Calculated properties

LiBaB9O15 in R-3c by DFT-PBEsol => lattice constant a 10.995 Å, lattice constant c 17.183 Å [lab value: a = 10.982, c = 17.067 Å (diffraction)]
tetragonal Mo5Si3 in I4/mcm by BEEF-vdW => formation energy -0.40 eV/atom [lab value: formation enthalpy = -285 kJ/mol (298 K)]
NaCl-type neodymium nitride by r2SCAN-L => volume 17.1 Å³/atom [lab value: volume = 16.87 Å³/atom (diffraction)]
EuIr2Si2 in I4/mmm by vdW-DF-cx => magnetic moment 1.34 μB/atom
EuZn2P2 in P-3m1 by AM05 => computed band gap 0.00 eV
chalcopyrite ZnSnP2 in I-42d by rVV10 => lattice constant a 5.724 Å, lattice constant c 11.486 Å [lab value: a = 5.65, c = 11.3 Å]
rock-salt ytterbium monoselenide by MS2 => isotropic shear modulus 43.7 GPa, isotropic Young's modulus 105 GPa, isotropic Poisson's ratio 0.199, elastic constant C11 160 GPa, elastic constant C12 7.1 GPa, elastic constant C13 7.1 GPa
Heusler Pd2ZrSn by MACE-MPA-0 (a learned potential that was trained on PBE), at its own relaxed structure and not DFT's => formation energy -0.74 eV/atom
CdI2-type titanium dichloride by optB88-vdW => spin moment of Ti 1.09 μB
rock-salt rubidium chloride in Fm-3m by optB88-vdW => longitudinal speed of sound 3.24 km/s, transverse speed of sound 1.74 km/s, Debye temperature 165 K [lab value: longitudinal speed of sound = 3.09 km/s (B1, polycrystal), transverse speed of sound = 1.65 km/s (298 K), Debye temperature = 165 K (calorimetric, limit T to 0 K)]
B2 CoAl in Pm-3m by rev-vdW-DF2 => lattice constant a 2.837 Å [lab value: a = 2.857 Å (CsCl type)]
lead chlorophosphate in P63/m by HSEsol => computed least direct gap 4.72 eV
ordered In0.5Al0.5P in I-42d by r2SCAN+D3 => lattice constant a 5.667 Å, lattice constant c 11.277 Å
NaSc(SeO3)2 in Pnma by RPBE => formation energy -1.58 eV/atom
CePt in Cmcm by r2SCAN+rVV10 => cohesive energy 6.38 eV per atom
CsErZnSe3 in Cmcm, on the r2SCAN+rVV10 structure by G0W0 from PBE (remark: 4f levels left out) => computed band gap 3.62 eV [lab value: optical gap = 2.56 eV (for the face normal to the 10.9 Å axis, at an unstated temperature, by optical absorption, on a single crystal)]
TaMn2 in P63/mmc by BLYP (remark: in its own antiferromagnetic order) => magnetic moment 0.00 μB/atom
tetragonal tungsten disilicide by revTPSS => bulk modulus 241 GPa [lab value: bulk modulus = 222 GPa]
NaCl-type lithium bromide, r2SCAN-D4 optimized structure by DFT-r2SCAN (remark: of the electrons alone, at long wavelengths) => refractive index 1.80, birefringence 0.000 [lab value: refractive index = 1.784 (cubic, at 589 nm)]
spinel ZnGa2O4 in Fd-3m by DFT-r2SCAN => bulk modulus 196 GPa [lab value: bulk modulus = 233 GPa (spinel)]
orthorhombic palladium diselenide in Pbca, at the r²SCAN equilibrium geometry by LC-ωPBE => computed least direct gap 6.12 eV
Y5Sn3 in P63/mcm by r2SCANh => volume 28.6 Å³/atom [lab value: volume = 28.03 Å³/atom (diffraction)]
SeCl4 in C2/c by HSE06+D3 => lattice constant a 16.389 Å, lattice constant b 9.901 Å, lattice constant c 14.745 Å, cell angle β 116.89 degrees
Mg4Nb2O9 in P-3c1 by PBE0 => formation energy -2.86 eV/atom [lab value: formation enthalpy = -4424 kJ/mol (powder, DSC heat of reaction of MgO with Nb2O5)]